DFT results

Ba2SmInTe5 [#36] / r²SCAN+rVV10 / atomic volume: 36.6 Å3/atom [lab value: volume = 35.76 Å³/atom (153 K, diffraction)]
K2NiF4-type Ba2ZrS4 / r²SCAN / atomic volume: 28.2 Å3/atom
Lu5Si3 [#193] / OFR2 / atomic volume: 21.9 Å3/atom [lab value: volume = 22.35 Å³/atom (diffraction)]
Rb2CuVS4 [#70] / r²SCAN / atomic volume: 27.1 Å3/atom [lab value: volume = 26.55 Å³/atom (293 K, diffraction)]
vanadium(III) chloride [#148] / r²SCANh / atomic volume: 24.5 Å3/atom [lab value: volume = 22.62 Å³/atom (diffraction)]
Ba4Cu3Ge20 [Pm-3n] / BEEF-vdW / atomic volume: 24.0 Å3/atom [lab value: volume = 22.53 Å³/atom (diffraction)]
indium(I) iodide [#63] / RPBE (remark: it relaxed far from the starting structure) / atomic volume: 58.6 Å3/atom [lab value: volume = 37.20 Å³/atom (diffraction)]
rock-salt AgCl [Fm-3m], on the r2SCAN structure / AFQMC (remark: in a supercell of 8 atoms, carried to the infinite crystal by the RPA) / atomic volume: 21.3 Å3/atom [lab value: volume = 21.33 Å³/atom (diffraction)]
rhombohedral LaAlO3 [R-3c] / HSE06+D3 / atomic volume: 10.5 Å3/atom [lab value: volume = 11.05 Å³/atom (diffraction)]
mullite-type PbAlO(BO3) / PBEsol, at 300 K with vibrations, on the crystal relaxed again in that / atomic volume: 11.7 Å3/atom [lab value: volume = 11.33 Å³/atom (diffraction)]
EuCdGeSe4 [#40] / r²SCAN+D4 / atomic volume: 27.0 Å3/atom
NiAs-type PtPb / HSE06+D3 / atomic volume: 20.9 Å3/atom [lab value: volume = 21.49 Å³/atom (diffraction)]